DFT results

| Formula | Space group | Case | Method | Remark | Result | measured |
|---|---|---|---|---|---|---|
| InNiSm (11-21) | P-62m, #189 | - | r²SCAN | - | adsorption energy E_ads of H at the r2SCAN level -0.771 eV; CO adsorption energy using the regularized-restored SCAN (r²SCAN) functional -1.76 eV; E_ads(H) − E_ads(CO) (r²SCAN) 0.99 eV | - |
| V8MgO20 | Pm, #6 | - | r2SCAN+rVV10 | - | formation enthalpy -2.6 eV atom⁻¹ | - |
| ordered Hf0.875Ti0.125O2 | P-1, #2 | - | HSE | - | calculated E_g (with SOC) 4.66 eV; crystal density 9.48 g/cm^3; energy relative to competing phases 20 meV per atom | - |
| MgKSb | P4/nmm, #129 | - | the study of doping limits (r2SCAN, against HSE06's band edges) | - | depth of the n-type pinning level below the bottom of the conduction band -0.12 eV; E_F − E_V at the p-type doping limit -0.59 eV | - |
| monoclinic MnLiO2 | - | - | r2SCAN+U | - | crystal density 4.22 g/cm^3; energy relative to competing phases 15 meV per atom | MnLiO2 (orthorhombic, Pmmn): density = 4.2 g/cm³ |
| dolerophanite (Cu2O5S) | - | - | r²SCAN | - | mean atomic volume 12 A^3/atom | volume = 11.94 Å³/atom (diffraction) |
| ZrNbTe4 | C2/m | - | r2SCAN+D4 | - | shear modulus G 20 GPa; tensile modulus 48 GPa | - |
| moganite (SiO2) | - | Ge at the O position (GeO) | the study of a defect (r2SCAN, against HSE06's band edges) | - | ΔH_f of the defect at E_F = E_VBM + E_g/2 in its most favorable growth limit 4.08 eV | - |
| AlAgTe2 | I-42d, #122 | Be at the Al position (BeAl) | the study of a defect (r2SCAN+rVV10, against HSE06's band edges) | - | ΔH_f of the defect at E_F = E_VBM + E_g/2 in its most favorable growth limit -0.14 eV | - |
| Sr24Ge7O40C | I-4m2, #119 | - | r2SCANh | - | formation enthalpy -2.7 eV atom⁻¹ | - |
| In9Ni2Ba | P6/mmm, #191 | - | r2SCAN+rVV10 | - | bulk modulus K 61 GPa | - |
| RhAg8La7O16 | R-3m, #166 | - | B3LYP | - | crystal density 5.95 g/cm^3; energy relative to competing phases 60 meV per atom | - |
| ordered Hf0.5Ti0.5O2 | P-1, #2 | interstitial Be atom (Be_i) | r2SCAN, against HSE06's band edges | - | depth ΔE of the deepest defect level from the closer of E_c and E_v 1.31 eV | - |
| In4AsP3 | Amm2 | - | r²SCAN | - | mean atomic volume 26 A^3/atom | - |
| Zr7AgO16 | P1, #1 | - | PBE0 | the magnetic order is undecided | total magnetic moment per atom 0.0 μ_B/atom | - |
| Pd4W | R-3m, #166 | interstitial C atom (C_i) | r²SCAN | - | E_bind (single C interstitial) -0.49 eV; relaxation volume of one C interstitial 7.8 Å^3; change in total magnetic moment of the cell on adding one C atom 0.00 μB | - |
| Zn3La4O9 | P2_1/c, #14 | - | r²SCAN | - | total magnetic moment per atom 0.0 μ_B/atom | - |
| NdSb3Se6 | P21/m | Na on Nd's site | the study of a defect in HSE06 (with r2SCAN+rVV10's lattice and size correction) | 4f levels left out | defect acceptor charge transition level (CTL) relative to E_V from the HSE06 hybrid functional 0.21 eV; ionisation energy of the defect's deepest level with respect to the nearer band edge (HSE06) 0.21 eV | - |
| V4BC2 | Cmcm, #63 | - | r²SCAN | - | total magnetic moment per atom 0.0 μ_B/atom | - |
| GaAl3P4 | P-43m | - | r²SCAN | - | shear modulus G 53 GPa; tensile modulus 133 GPa | - |
| LiZn2AlSe4 | I-42m | - | QSGW with the vertex | - | vertex-corrected QSGW band gap 3.79 eV; E_g^dir (QSGW + vertex) 3.79 eV | - |
| Cd3Te2S | P3m1 | In on Cd's site | a hydrogen-like model (on r2SCAN+rVV10's band mass) | a hydrogen-like estimate | depth ΔE of the deepest defect level from the closer of E_c and E_v 0.02 eV; indium donor binding energy 0.02 eV | - |
| Bi2TeBr (0001) | R-3m, #166 | - | the study of adsorption in HSE06 (starting from r2SCAN+rVV10's structures) | - | ΔE_ads(CO) at the HSE06 level 0.00 eV | - |
| TmRh3B | Pm-3m | (111) surface | r²SCAN | - | vacuum work function 4.7 eV | - |
| GaV3O | Cmcm, #63 | - | r²SCAN | - | mean atomic volume 12 A^3/atom | - |
| Ga4Gd | Imma, #74 | - | r²SCAN | - | formation enthalpy -0.4 eV atom⁻¹ | - |
| TiMoN2 | P63/mmc | (10-10) surface | r²SCAN | - | vacuum work function 3.7 eV | - |
| YRbSe2 | P6_3/mmc, #194 | - | r²SCAN | - | total magnetic moment per atom 0.0 μ_B/atom | - |
| monoclinic HfO2 | - | interstitial P atom (P_i) | r2SCAN, against HSE06's band edges | - | donor ionization energy ΔE_D from the conduction band edge 1.63 eV; acceptor ionization energy ΔE_A from the valence band edge 4.05 eV; depth ΔE of the deepest defect level from the closer of E_c and E_v 2.73 eV | - |
| SnPtLa | P-62m, #189 | - | r²SCAN | - | shear modulus G 47 GPa; tensile modulus 122 GPa | - |
| Ba5P2O2 | Ima2, #46 | - | DD-RSH-CAM with spin-orbit coupling | - | calculated energy gap 2.2 eV | - |
| Bi2Sr2O2Te3 | C2/m, #12 | - | r²SCAN | - | crystal density 6.49 g/cm^3; energy relative to competing phases -39 meV per atom; cohesion energy 3.82 eV atom⁻¹ | - |